DFT results

| Compound | Symmetry | Theory | Bulk modulus K [GPa] | experiment |
|---|---|---|---|---|
| tetragonal BV | I41/amd | DFT (r2SCAN) | 289 | - |
| NaI | P63/mmc | DFT (r2SCAN) | 17 | NaI (rocksalt, Fm-3m): bulk modulus 15.1 GPa (293 K) |
| Cu4Mn13Al11Te32 | P-4 | DFT (r2SCAN) | 38 | - |
| manganosite (MnO) | - | r2SCAN+U | 161 | bulk modulus 144 GPa (manganosite, isothermal, static compression) |
| monoclinic Ga2MgS2Se2 | C2 | DFT (r2SCAN) | 41 | - |
| monoclinic As2PbTe4 | C2/c | r2SCAN+rVV10 | 22 | - |
| monoclinic Rb3S3ScSe3Y2 | Cm | DFT (r2SCAN) | 44 | - |
| cubic O6Rb2TeW | P-43m | DFT (r2SCAN) | 37 | - |
| orthorhombic O4Tl3V | Imm2 | DFT (r2SCAN) | 27 | - |
| 3R-S2W | - | r2SCAN+rVV10 | 60 | S2W (P63/mmc): bulk modulus 61 GPa |
| tetragonal scheelite BiO4V | I41/a | DFT (r2SCAN) | 138 | BiO4V (C2/c): bulk modulus 150 GPa |
| quaternary Heusler AlCoFeTi | - | DFT (r2SCAN) | 207 | - |
| cubic AuLi2Pd | Fm-3m | DFT (r2SCAN) | 77 | - |
| rhombohedral As3B3SeZn | R3m | DFT (r2SCAN) | 107 | - |
| tetragonal HfTeW | P4/nmm | r2SCAN+rVV10 | 75 | - |
| hexagonal OsRe14Ru | P-6m2 | DFT (r2SCAN) | 385 | - |
| trigonal BeMoO4 | P3121 | DFT (r2SCAN) | 15 | - |
| Hf2Ni | Fd-3m | DFT (r2SCAN) | 129 | - |
| monoclinic As12Fe3RhY | P21/m | DFT (r2SCAN) | 129 | - |
| tetragonal C2La3Ni2 | I-4m2 | DFT (r2SCAN) | 62 | - |
| VS | Cmcm | r2SCAN+rVV10 | 101 | - |
| tetragonal CsLaNi4P4 | P4/nmm | DFT (r2SCAN) | 67 | - |
| trigonal ordered Hf0.25Zr0.75N | P3m1 | DFT (r2SCAN) | 256 | - |
| hexagonal GeTe | P63mc | r2SCAN+rVV10 | 32 | GeTe (R3m): bulk modulus 36.7 GPa (resonant ultrasound spectroscopy at room temperature) |